compound & space group & case & measured & method & remark & calculated smallest direct gap [eV] \\
\hline
clinopyroxene magnesium metagermanate & C2/c, monoclinic & +4.5% strain applied along the [001] axis & unstrained MgGeO3 (Pbca): optical gap = 5.68 eV (polycrystal, 295 K, diffuse reflectance) & HSE06@PBE & - & 4.252 \\
In2AsPO8 & C2 & - & - & r2SCAN meta-GGA & - & 2.981 \\
chalcopyrite cadmium silicon arsenide & - & +3% biaxial strain parallel to (001) & unstrained CdSiAs2 (chalcopyrite, I-42d): band gap = 1.6 eV (298 K) & WC & - & 0.287 \\
2H-gallium arsenide & - & - & GaAs (zincblende, F-43m): band gap = 1.42 eV (300 K, spectroscopic ellipsometry) & PW91 & - & 0.430 \\
orthorhombic SnSi$_{5}$ & Imm2, orthorhombic & - & - & HSE06@PBE & - & 1.138 \\
tetragonal InSc$_{2}$N$_{3}$ & I4/mmm, tetragonal & -2.25% strain applied along the [001] axis & - & HSE06 hybrid DFT & - & 1.675 \\
trigonal GaInSSe & P$\bar{3}$m1, trigonal & (0001) biaxial strain, ε$_{∥}$ = +3.6%, ε$_{⊥}$ = 0 & - & PBE+D3(BJ) & - & 0.208 \\
cubic strontium titanate & - & - & smallest direct gap = 3.75 eV (perovskite, ellipsometry) & DFT-LDA & - & 2.131 \\
W4SSe7 & P3m1 & +2% biaxial strain in the (0001) plane, other dimensions held & - & rev-vdW-DF2 & - & 0.898 \\
orthorhombic ZnCdSSe & Pmm2, orthorhombic & +0.8% strain applied along the [001] axis & Cd0.5Zn0.5S0.5Se0.5 (wurtzite, P63mc): band gap = 2.43 eV (film, 300 K, optical transmission) & r2SCANh & - & 1.934 \\
cubic barium selenide & Fm$\bar{3}$m, cubic & with the lattice vectors of BaS & unstrained BaSe (NaCl structure, Fm-3m): smallest direct gap = 3.66 eV (2 K, at X) & GW (G0W0 from LDA) & - & 2.964 \\
trigonal Al$_{3}$As$_{2}$Sb & P3m1, trigonal & -0.75% strain applied along the [1$\bar{1}$00] axis & - & PBE0@PBE & - & 1.686 \\
orthorhombic AuAsSn$_{2}$O$_{6}$ & Pmm2, orthorhombic & - & - & HSE06@PBE & - & 1.561 \\
trigonal Sn$_{3}$RbCs$_{2}$I$_{9}$ & P$\bar{3}$m1, trigonal & - & - & HSE06@PBE & - & 0.766 \\
trigonal ordered SnS$_{0.5}$Se$_{1.5}$ & P3m1, trigonal & - & - & PBE+D3(BJ) & - & 0.824 \\
rutile tin dioxide & P4$_{2}$/mnm, tetragonal & +1% biaxial strain parallel to (001) & unstrained SnO2 (P42/mnm): band gap = 3.6 eV (bulk) & HSE06@PBE & - & 2.254 \\
orthorhombic ordered Sn$_{0.625}$Ge$_{0.375}$O & Imm2, orthorhombic & +1.5% biaxial strain parallel to (001) & - & DFT-LDA & - & 0.735 \\
rhombohedral BaTiO3 & R3m & +1.5% biaxial strain in the (0001) plane & unstrained BaTiO3 (tetragonal, P4mm): smallest direct gap = 3.05 eV (single crystal, 298 K, from k^2 extrapolation, optical absorption edge) & GW (G0W0 from LDA) & - & 4.534 \\
monoclinic ordered InSe$_{0.25}$S$_{0.75}$ & Pm, monoclinic & - & - & DFT (PBE) & - & 1.441 \\
orthorhombic HfSnSi$_{2}$O$_{8}$ & Pmmm, orthorhombic & - & - & DFT (PBE) & - & 1.731 \\
trigonal ordered Si$_{0.5}$Ge$_{0.5}$ & P3m1, trigonal & -1.5% strain applied along the [1$\bar{1}$00] axis & - & GW (G0W0 from PBEsol) & - & 1.130 \\
tetragonal ordered Hf$_{0.5}$Ti$_{0.5}$O$_{2}$ & P$\bar{4}$m2, tetragonal & at 6 gigapascals & - & HSE06 hybrid DFT & - & 3.977 \\
Hf2TiO6 & P-3m1 & - & - & TPSS & - & 2.081 \\
tetragonal ordered Hf$_{0.5}$Zr$_{0.5}$O$_{2}$ & I4$_{1}$/a, tetragonal & - & - & r2SCAN meta-GGA & - & 4.904 \\
tetragonal ScGa$_{2}$InN$_{4}$ & P$\bar{4}$2m, tetragonal & -1% strain applied along the [100] axis & - & DFT (PBE) & - & 1.897 \\
orthorhombic AuLa$_{4}$LiO$_{8}$ & Cmmm, orthorhombic & +4.5% strain applied along the [001] axis & - & HSE06@PBE & - & 3.350 \\
orthorhombic Si$_{2}$GeO$_{6}$ & C222, orthorhombic & (001) biaxial strain, ε$_{∥}$ = -2.4%, ε$_{⊥}$ = 0 & - & PW91 & - & 4.971 \\
trigonal Mo$_{2}$W$_{2}$Se$_{3}$Te$_{5}$ & P3m1, trigonal & +0.8% biaxial strain parallel to (0001) & - & HSE06@PBE & doubtful: the step to a band edge, which was taken from another method's bands, may not hold here & 0.716 \\
trigonal CdPbSSe & P3m1, trigonal & +1% uniaxial deformation along [11$\bar{2}$0], cell otherwise fixed & - & HSE06@PBE & - & 1.310 \\
rhombohedral LiSbS$_{3}$ & R3c, rhombohedral & - & - & HSE06@PBE & - & 1.155 \\
BaPbZr2O6 & Pmm2 & - & - & HSE06 hybrid DFT & - & 4.907 \\
Zn2PbGeO6 & R3 & on the lattice of Zn2SnGeO6 & - & HSE06@PBE & - & 1.986 \\